DFT results

| compound | space group | system | method | V/N [Å3/atom] | experimental value |
|---|---|---|---|---|---|
| NiMnO₂ | P2/m | - | LAK | 10.3 | - |
| MnB₈C₆ | Imma | - | GGA-PBE | 7.0 | - |
| AgPtCu | P3m1 | - | GGA-PBEsol | 14.4 | - |
| La2Zr2O7 | Fd-3m | -1% uniaxial strain along [111] | PET-OMat-S (machine-learned potential) | 14.5 | unstrained La2Zr2O7 (Fd-3m): volume 14.26 Å³/atom (diffraction) |
| HfPbSi2O8 | Pmmm | at 7.5 GPa | GGA-PBE | 10.6 | - |
| ordered Zr₀.₂₅Ti₀.₇₅O₂ | C222 | - | GGA-PBE | 12.4 | - |
| 4H-carborundum | - | +1% strain applied along the [11-20] axis | Tersoff (force field) | 10.4 | unstrained SiC (51-layer polytype, R3m): volume 10.34 Å³/atom (diffraction) |
| alpha-germanium(IV) nitride | - | under 4 GPa pressure | PET-MAD-S 1.6 (machine-learned potential) | 12.1 | - |
| Al₂GaInAs₃Sb | P2₁ | under 4.5 GPa pressure | PET-MAD-S 1.6 (machine-learned potential) | 24.0 | - |
| rhombohedral elemental antimony | - | under 3 GPa pressure | GGA-PBEsol | 28.1 | Sb (R-3m) at ambient pressure: volume 29.96 Å³/atom (4 K, diffraction) |
| GeSi7 | Pmm2 | - | DFT-LDA | 19.8 | - |
| wurtzite cadmium(II) telluride | P6₃mc | relaxed from Cmc2_1 | GGA-PBE | 35.9 | CdTe (F-43m): volume 34.01 Å³/atom (diffraction) |
| ZrSn₂SiGe₄ | Cm | 0% unlike-species pairs, Cm ordering | GGA-PBEsol | 24.7 | - |
| Mo2IrCo | P3m1 | -0.5% biaxial strain in the (0001) plane | GGA-PBEsol | 13.8 | - |
| AlNb₄C₃ MAX phase | - | ε_biax = -1.5% in the (11-20) plane | r²SCAN | 12.7 | - |
| BiAgO₂ | P4mm | - | DFT-LDA | 14.4 | - |
| MoW₂VS₈ | P3m1 | under 0.5 GPa pressure | PBE+D3(BJ) | 17.0 | - |
| AuTlNSb | R3m | under 3 GPa pressure | GGA-PBE | 22.3 | - |
| GeSi₂O₆ | C222 | ε_biax = -1.5% in the (001) plane | PET-MAD-S 1.6 (machine-learned potential) | 14.3 | - |
| AlCo₂Ta | P4/mmm | - | GGA-PBEsol | 12.5 | - |
| Al₂Hf₅C₃ | R-3m | under 8 GPa pressure | PET-OMAD-S (machine-learned potential) | 14.7 | - |
| InGa3Se3S | P3m1 | - | PBEsol+D3(BJ) | 23.4 | - |
| ordered Rb₀.₅K₀.₅Au | Fm-3m | under 1 GPa pressure | MACE-MPA-0 (machine-learned potential) | 32.2 | - |
| TaZrN2 | P3m1 | - | optB88-vdW | 14.3 | - |